NbMo7 in R-3m by r²SCAN+SOC => density of states N(E) averaged over approximately EF ± 0.4 eV 0.510 states/eV per atom
D024 TiPd3, Fe replacing Ti (site 2 of 2), on 1 of 12 sublattice sites by PBEsol => ΔE_sub 2.1 eV
defect stannite zinc gallium selenide in I-42m, Si replacing Ga, on 1 of 10 sublattice sites by PBEsol => calculated largest eigenvalue gap in the neighborhood of the Fermi level 0.983 eV, calculated HOMO-LUMO gap 0.000 eV; vs experiment: undoped ZnGa2Se4 (defective stannite, I-42m): band gap 2.44 eV (single crystal, 0 K, temperature-dependent optical absorption)
Ag5In3 in Cmmm, Pt substituting for Ag (site 1 of 3), 1 in 20 by MACE-MPA-0 (machine-learned potential) => ΔE_sub -0.5 eV